DFT results

Pt9Ag17Hg (space group R3m), (01-12) facet
functional: r2SCAN
γ_surf: 1.3 J m⁻²

Bi2S (space group P-3m1)
functional: HSE06
calculated E_gap: 0.0 eV

AuZn7Ge8As12P4 (space group P1)
functional: r2SCAN
average volume per atom: 22 Å³/atom

CoTi2O5 (space group Cmcm)
functional: r2SCAN+U+rVV10
ΔHf: -2.8 eV/atom

CoCr2Se4 (space group C2/m)
functional: r2SCAN+rVV10
average volume per atom: 19 Å³/atom

CoCd12As23 (space group P1)
functional: r2SCAN+rVV10
ΔHf: -0.1 eV/atom

UNiRu2 (space group P4/mmm), (112) facet
functional: RPA, on RPBE's structures
E_ads(H) from the RPA: -0.23 eV

Heusler ScAu2In, compare: mixture
functional: RPBE
volume V from the Hammer–Hansen–Nørskov functional (RPBE): 20.24 Å³/atom
E_form (GGA-RPBE): -0.608 eV/atom
experimental value: volume 18.73 Å³/atom (diffraction)

U2Re (space group C2/m)
functional: r2SCAN
incompressibility: 185 GPa

AgIn2PSe2 (space group I-4m2), (001) surface
functional: r2SCAN+rVV10
E_vac − E_VBM: 5.3 eV

SrMgO2 (space group Pnma), (001) facet
functional: r2SCAN
γ_surf: 1.2 J m⁻²

BaAuO2 (space group C2/m)
functional: r2SCAN
conduction-band density of states effective mass: 6.85 m_0
hole density-of-states effective mass: 1.30 m_0
smallest splitting between the lowest and next conduction bands near the conduction band minimum: 1.29 eV
smallest principal value of the conduction-band effective mass tensor: 0.83 m_0
electron effective mass in the heaviest direction: 3.99 m_0
magnitude of the exchange splitting of the conduction band edge: 0.00 eV

Ti3Cu4 (space group I4/mmm)
functional: r2SCAN
ΔHf: -0.1 eV/atom
experimental value: formation enthalpy -68 kJ/mol (calorimetry)

Bi8Rh8O27 (space group P-4m2), point defect Va_O⁰, O-rich
functional: r2SCAN
defect formation energy: 2.3 eV

Nb3Te (space group Pm-3n), (310) surface
functional: r2SCAN
vacuum work function: 3.8 eV

TiP-type HfP (space group P63/mmc), (20-21) surface
functional: r2SCAN
γ_surf: 1.6 J m⁻²

Ta2GaC MAX phase (space group P6_3/mmc)
functional: r2SCAN
D_calc: 13.00 g/cc
energy above the convex hull of competing phases: -8 meV/atom
E_coh: 7.17 eV/atom
N(EF): 0.38 per eV per atom
experimental value: density 13.01 g/cm³ (X-ray diffraction)

hexagonal Y2O2S (space group P-3m1), (01-11) facet
functional: r2SCAN
γ_surf: 0.8 J m⁻²

FeAl6Ge2 (space group P-62m)
functional: r2SCAN
ΔHf: 0.0 eV/atom

CsGaSe3 (space group P2_1/c)
functional: a learned potential, on slabs that it relaxed and DFT didn't
weighted surface energy ⟨γ⟩ from the Wulff construction (slabs optimised with an ML potential, not with DFT): 0.24 J m⁻²
area fraction of the dominant facet family in the Wulff shape (MLIP-relaxed slabs, no DFT relaxation): 48 %
equilibrium crystal shape (ECS) flatness (slabs relaxed by ML potential, not DFT): 1.1
equilibrium morphology elongation (slabs optimised with an ML potential, not with DFT): 2.622
Wulff shape sphericity (MLIP-relaxed slabs, no DFT relaxation): 0.82

α-Zn2P2O7 (space group C2/c)
functional: r2SCAN
ΔHf: -2.2 eV/atom

Mg2MnWO6 (space group R3)
functional: r2SCAN+rVV10
magnetization M: 0.0 μ_B/atom

La3Re2O9 (space group P-1)
functional: r2SCAN+rVV10
average volume per atom: 14 Å³/atom
experimental value: volume 13.81 Å³/atom (diffraction)

ZrGe2O6 (space group P42/mnm), (110) surface
functional: r2SCAN+rVV10
E_vac − E_VBM (semilocal DFT): 7.87 eV
semi-local DFT electron affinity (EA): 4.64 eV

K2TcBr4Cl2 (space group I4/mmm)
functional: HSE06
calculated E_gap: 2.7 eV

Hf3TaN4 (space group Pm-3m)
functional: r2SCAN
average volume per atom: 11 Å³/atom

Mn3Pt5 (space group Cmmm)
functional: r2SCAN
ΔHf: -0.6 eV/atom

ZrFe3Ge2 (space group Pmmn), (102) facet
functional: r2SCAN
γ_surf: 1.8 J m⁻²

RhSnS (space group Pbca)
functional: r2SCAN
average volume per atom: 19 Å³/atom

Ba6PtTi5O18 (space group P3m1)
functional: r2SCAN
D_calc: 6.41 g/cc
energy above the convex hull of competing phases: -5 meV/atom
E_coh: 6.22 eV/atom

Nb3WMo6 (space group P2_1/m), (011) facet
functional: r2SCAN
γ_surf: 3.3 J m⁻²

Ba3Ga5 (space group P6_3/mmc)
functional: r2SCAN
magnetization M: 0.0 μ_B/atom